DFT results

a learned potential, on a structure that the potential relaxed and DFT didn't gives Be2B (diberyllium boride) (P42/mnm) a MLIP-relaxed volume (no DFT relaxation) of 8.81 Å³ per atom, a ΔEf with both energy and relaxation from an ML potential instead of DFT of 0.300 eV/atom and an energy relative to competing phases from a machine-learning potential, on a geometry optimized with the potential but not with DFT of 349 meV/atom. Experimentally, Be2B (Fm-3m) has a volume of 8.49 Å³/atom (diffraction) and a formation enthalpy of -16.7 kcal/mol (298 K).
r2SCAN meta-GGA gives Ca2 Mo2 O12 Rb3 V1 (Cc) a calculated density of 3.72 g/cc, an E_hull (compound itself excluded from the hull) of 10 meV/atom and a cohesive energy Ec of 5.43 eV/atom.
HSE06, on the structure from r2SCAN+U predicts that Na10Cu5Ti4SnO20 (C2/m) has an electronic dielectric constant of 3.94.
r2SCAN+DMFT at 600 K with a fixed double counting predicts that Fe7 W6 (R-3m) (double counting: fixed, bands: r2scan, kelvin: 600) has a relative resistivity variation (assumed scattering rate 1/τ → 0.1/τ) of 32 % and an electronic contribution to the thermal conductivity of the paramagnetic phase at 600 K (DMFT) of 19.6 W/(m·K).